C6H4BrClO (P21/c): calculated and measured properties

Volume
- calculated, r2SCAN+rVV10: 12.59 Å³/atom
- expt.: 13.05 Å³/atom (150 K, diffraction)